First-principles data

intermetallic Ca₂AuGa [Fm3̄m] by WC → formation energy -0.61 eV per atom
CNTiW [I4₁md] by PET-OMat-S (machine-learned potential) → bulk elastic modulus 279 GPa
chromium copper telluride CrCuTe₄ [P2/m], biaxially strained by +3% in the (100) plane, cell otherwise fixed by r2SCAN (remark: without LO-TO splitting) → maximum zone-center phonon frequency (no LO-TO splitting) 221 cm-1
two-layer pseudowollastonite (CaSiO3) [C2/c] by r2SCAN → average volume per atom 13.2 Å^3/atom [observed: volume = 13.27 Å³/atom (diffraction)]
Te (tellurium) [P3₁21], shear strain of +1.5% between the [0001] and [11̄00] directions by LDA (remark: doubtful: it relaxed to a cell whose proportions differ from the given one's by over 8%) → E_strained − E_unstrained 1.126 meV/atom, shear stress σ_s 0.770 GPa
N₂OSnTi₄ [P6̄m2] by OFR2 → formation energy -1.73 eV per atom
cadmium antimonide Cd₃Sb₂ [P3̄m1] by PET-MAD-S 1.6 (machine-learned potential) → formation energy -0.04 eV per atom [observed: Cd3Sb2 (phase not stated): formation enthalpy = -4 kcal/mol (298 K)]
cesium gold iodide Cs₂AuI [R3̄m] by vdW-DF2 → lowest Γ-point phonon frequency excluding acoustic modes (imaginary reported as negative) 41.79 cm-1
intermetallic Ir₂SnPb₃ [Pn3̄m], shear strain of +3% between the [001] and [110] directions by r2SCAN → E_strained − E_unstrained 0.606 meV/atom, shear stress σ_s 0.297 GPa
Na2CuBi [Cmcm] by HISS → theoretical VBM–CBM gap 1.12 eV
MgP₄ (magnesium tetraphosphide) [P2₁/c], pressure: 5 GPa by PBEsol → average volume per atom 18.0 Å^3/atom [observed: MgP4 (P21/c) at ambient pressure: volume = 19.46 Å³/atom (diffraction)]
Be₃Cd₂S₂Te₃ [R3m] by PBE0 → theoretical direct band gap 1.643 eV
CsCl-type PdSc by LDA → DOS near E_F (about ±0.4 eV) 0.714 states/eV per atom
intermetallic RhCu₂Al [P4/mmm] by vdW-DF → formation energy -0.43 eV per atom
AgBaS₂TeY [Cmcm] by r2SCAN → average volume per atom 28.7 Å^3/atom
copper manganese indium sulfide CuMn₂InS₄ [I4̄2m] by HSE06 → net spin moment 0.00 Bohr magnetons per atom
intermetallic HfGaAl₂ [P4/mmm] by revTPSS → DOS near E_F (about ±0.2 eV) 0.445 states/eV per atom
spinel CdO₄V₂ by PBEsol (remark: not the ground state) → theoretical VBM–CBM gap 0.00 eV
indium gallium aluminum antimonide In₂Ga₃AlSb₆ [Pmm2] by PBEsol → average volume per atom 30.6 Å^3/atom
intermetallic MgTaIr₂ [Pmmm] by PBEsol → bulk elastic modulus 206 GPa
intermetallic MgNiAgIn [F4̄3m] by HSE06 → DOS near E_F (about ±0.2 eV) 0.290 states/eV per atom, Fermi velocity averaged over the Fermi surface 11.72 10⁵ m/s, G_Hill 33.13 GPa, VRH Young's modulus 88.90 GPa, elastic stiffness constant C11 112.6 GPa, elastic stiffness constant C12 84.04 GPa
Sc2HfIn [P4/mmm] by MACE-MPA-0 (machine-learned potential) → frequency of the highest optical mode at Γ in the computed cell 214.8 cm-1
Al2Se5 [I4/m], +1% biaxial strain in the (001) plane by HISS → theoretical VBM–CBM gap 2.64 eV
TiGeO4 [I-4m2], -3.6% biaxial strain in the (110) plane, other dimensions held by PBEsol (remark: doubtful: two programs disagree under PBEsol) → E_strained − E_unstrained 39.93 meV/atom